Computed values

## ordered ZnSn0.5Ge0.5O3 (space group R3, #146)
HSE06@PBE results
calculated widest gap near the Fermi level: 2.906 eV
calculated gap between filled and empty levels: 2.906 eV

## Ga2S2Te (space group I41md)
HSE06@PBE results
calculated widest gap near the Fermi level: 2.973 eV
calculated gap between filled and empty levels: 2.973 eV

## CuScAsCl (space group R3m, #160), two-dimensional (2D) nanosheet, 2 ML
optB88-vdW results
density of states within about 0.2 eV of the Fermi level: 0.958 states/eV per atom

## nickel, (10-10) surface slab, roughly 9 angstroms thick
revPBE results
work function: 4.64 eV

## Hf3S5Te, two-dimensional (2D) nanosheet
DFT (LDA) results
electron affinity: 5.24 eV

## YAlGe (space group Cmcm, #63), (0 1 0) slab, 15.5 Å thick film
DFT-PBEsol results
remark: doubtful
density of states within about 0.2 eV of the Fermi level: 0.357 states/eV per atom

## θ-Al2O3 (space group C2/m), (100) surface, 5.8 Å film
PW91 results
calculated smallest direct gap: 4.195 eV
observed: bulk Al2O3 (corundum (alpha), R-3c): optical gap = 8.8 eV (300 K, optical spectroscopy)

## L12 TaCo3, (1 1 1) slab, 4.2 Å thick film
EAM (force field) results
surface energy: 2.02 J/m²

## ordered Zr0.5Ti0.5O2 (space group C2/m, #12), (1 1 0) slab, 11.0 Å thick film
DFT-r2SCAN results
electron affinity: 3.64 eV

## ordered Mg0.5Zn0.5GeO3 (space group R3, #146)
DFT-r2SCAN results
calculated band gap: 3.81 eV

## Na2TaNbO6 (space group R3)
SevenNet-0 (machine-learned potential) results
bulk modulus: 111 GPa

## Ag5InSnSb (space group Pmm2, #25), neutral Sb_In, 32-atom cell, chemical potentials of the pure elements
DFT (LDA) results
remark: doubtful: it includes the strain energy of another functional's geometry
defect formation energy: 0.59 eV

## ordered Cd0.5Zn0.5O (space group Pmc2_1, #26), (0 1 0) slab, 18.0 Å thick film
DFT-PBEsol results
ionization potential: 5.60 eV

## K2AgTaS4 (space group Fddd, #70), (0 1 0) slab, 16.9 Å thick film
DFT-PBE results
mean distance to the nearest neighbour: 2.565 Å
distance between the film's outermost nuclei: 15.84 Å
shortest distance between two atoms: 2.288 Å

## WSSe (space group P-3m1, #164), two-dimensional (2D) nanosheet, 2 ML
DFT-PBEsol results
electron affinity: 3.38 eV

## HfS2, neutral S vacancy in a sheet, 36-atom cell, Hf-rich
DFT-PBE results
remark: doubtful: it includes the strain energy of another functional's geometry
defect formation energy: -0.23 eV